Simulation summary

At the PBE level, tetragonal In₅P₄As in I4̄m2 shows a computed band gap of 0.21 eV.
According to HSEsol, a 2D slab of As₄Se₄BrClI₂ (uniaxial ε = +0.75% along the shortest lattice translation) (remark: doubtful: the k-points may have missed a band edge, or a crossing of bands) has a computed band gap of 1.86 eV.
According to HSEsol, orthorhombic Mg₂CdZn₂Te₅ in Imm2 has a computed band gap of 2.20 eV.
According to PBEsol, trigonal Ni₂In₃ in P3̄m1 (+2% (0001) biaxial strain) has a computed band gap of 0.00 eV.
At the HSE06 level, trigonal YScInN₃ in P3m1 (-1% [0001] uniaxial strain) shows a computed band gap of 2.23 eV.
According to PBE, tetragonal HfWO₅ in I4mm has a computed band gap of 1.56 eV.
According to HSE06@PBE, WMo3S8 in P-6m2 (-2.4% biaxial strain in the (0001) plane) has a computed band gap of 1.48 eV.
At the MS2 level, TeMoN3F3 in Cm shows a computed band gap of 1.17 eV.
At the HSE06 level, cubic sodium tantalate in Pm3̄m (-3% [001] uniaxial strain) shows a computed band gap of 3.61 eV. As measured, unstrained NaTaO3 (Pnma) has an optical gap of 4.0 eV (at room temperature, from the onset of optical absorption).
At the PBE level, Mg5S2Se2Te in I-4m2 shows a computed band gap of 1.83 eV.
At the r2SCAN level, HfTi3Si4 in Pm (-2.4% uniaxial strain along [001]) shows a computed band gap of 0.00 eV.
According to LDA, GeSi5N8 in Pm (+2.4% biaxial strain in the (010) plane) has a computed band gap of 3.66 eV.
According to HSE06@PBE, hexagonal In₂GaAlS₆ in P6̄m2 (pressurized to 1.5 GPa) has a computed band gap of 1.31 eV.
At the PBE level, cubic Cu₃AsS₄ in P4̄3m (cell parameters taken from Cu₃TaS₄) shows a computed band gap of 0.00 eV. In the lab, unstrained Cu3AsS4 (Pmn21) shows a band gap of 1.36 eV.
At the GW (G₀W₀@PBE) level, TiSnS4 in P-3m1 (+1.6% biaxial strain in the (0001) plane, other dimensions held) shows a computed band gap of 1.19 eV.
At the PBEsol level, orthorhombic AuSn₈Sb in C222 (+4.5% (100) biaxial strain) shows a computed band gap of 0.00 eV.
At the HSE03 level, 4H-SiC in P63mc (+2% uniaxial strain along [11-20]) shows a computed band gap of 2.72 eV. In experiments on unstrained SiC (4H, P63mc), the band gap is 3.26 eV (below 5 K).
According to HSE03, CuInSn2O6 in Pmm2 has a computed band gap of 0.00 eV.
According to PBE, TiSiO4 in P-6m2 (-0.5% uniaxial strain along [11-20]) has a computed band gap of 3.81 eV.
At the GW (G₀W₀@PBE) level, cubic magnesium oxide in Fm3̄m shows a computed band gap of 6.90 eV. Experimentally, it has a band gap of 7.8 eV (magnesia).
At the r2SCAN level, trigonal PdNiCu₂Sn₄ in P3̄m1 (cell parameters taken from PdNiAu₂Sn₄) shows a computed band gap of 0.00 eV.
At the rVV10 level, tetragonal CaSrHf₂O₆ in P4/mmm (pressurized to 12 GPa) shows a computed band gap of 3.90 eV.
At the HSE06@PBE level, tetragonal Hf₃GeO₈ in P4̄m2 (pressurized to 12 GPa) shows a computed band gap of 2.63 eV.
At the PBEsol level, cubic Mo₄GaSe₈ (-0.8% (001) biaxial strain) shows a computed band gap of 0.00 eV.
At the PBEsol level, rhombohedral YHfC₂ in R3̄m shows a computed band gap of 0.00 eV.
According to HSE06, rhombohedral lanthanum scandate in R3̄c (cell parameters taken from LaLuO₃) has a computed band gap of 5.47 eV. Measurements on unstrained LaScO3 (Pnma) find a band gap of 6.0 eV (onset of optical conductivity).
According to PBEsol, CsKAgGaCl6 in P42/mmc (remark: doubtful: the gap is so narrow that the bands may be crossed or inverted) has a computed band gap of 0.06 eV.
According to LDA (VWN), rhombohedral ScInN₂ in R3̄m has a computed band gap of 1.78 eV.
According to PBEsol, orthorhombic Ta₂NS in Amm2 has a computed band gap of 0.00 eV.
At the r2SCAN level, Ta2NbCN2 in Pm (+0.75% uniaxial strain along [010]) shows a computed band gap of 0.00 eV.
According to PBE, trigonal lanthanum yttrium oxide in P3m1 (-0.75% [0001] uniaxial strain) has a computed band gap of 4.03 eV.
According to HSE06@PBE, rhombohedral Sb₂STe₂ in R3m (remark: doubtful: the k-points may have missed a band edge, or a crossing of bands) has a computed band gap of 0.64 eV.